Calculated properties

rVV10 predicts that AtCl3 (Cmc21) (remark: doubtful: it relaxed to a cell whose proportions differ from the given one's by over 8%) has an average volume per atom of 30.8 A^3/atom.
r²SCAN predicts that WVSiGe (Pmm2) has an average volume per atom of 14.6 A^3/atom.
r²SCAN predicts that the Mg-Ti-Pd compound MgTi2Pd3 (P4/mmm) has an average volume per atom of 15.5 A^3/atom.
GGA-PBEsol predicts that In2Ga5P6Sb (R3m) has an average volume per atom of 22.7 A^3/atom.
WC predicts that AuAsTe4 (C2/m) has an average volume per atom of 26.9 A^3/atom.
PET-MAD-S 1.6 (machine-learned potential) predicts that Ge3Si7 (Imm2) has an average volume per atom of 20.9 A^3/atom.
r²SCAN+D3(BJ) gives Mg2GaPN4 (Pmn21) (-1.6% biaxial strain in the (001) plane) an average volume per atom of 10.6 A^3/atom.
AM05 predicts that Hf2Si (hafnium silicide) (I4/mcm) (-2% uniaxial strain along [110]) has an average volume per atom of 17.9 A^3/atom.
Experiment gives Sc2RuIn (P4/mmm) at ambient pressure a volume of 19.23 Å³/atom (293 K, diffraction). mBEEF gives the Sc-Ru-In compound Sc2RuIn (P4/mmm) (at 1.5 GPa) an average volume per atom of 19.1 A^3/atom.
GGA-PBEsol gives MgBeSbH (P3m1) an average volume per atom of 15.2 A^3/atom.
r²SCAN-L predicts that Mg2InNbO6 (magnesium indium niobium oxide) (R3) has an average volume per atom of 11.2 A^3/atom.
GGA-PBEsol predicts that Hg3SSe2 (P3m1) has an average volume per atom of 27.7 A^3/atom.
r²SCAN gives Li5PS (P4/mmm) (+0.8% uniaxial strain along [001]) an average volume per atom of 14.2 A^3/atom.
WC predicts that Nb4B2SnSb (P-6m2) has an average volume per atom of 16.1 A^3/atom.
HSE predicts that ZnCd3Hg2Se4Te2 (Cm) has an average volume per atom of 30.1 A^3/atom.
GGA-PBEsol predicts that GaAl3As4 (gallium aluminum arsenide) (P-43m) (-1.5% biaxial strain in the (001) plane) has an average volume per atom of 22.6 A^3/atom.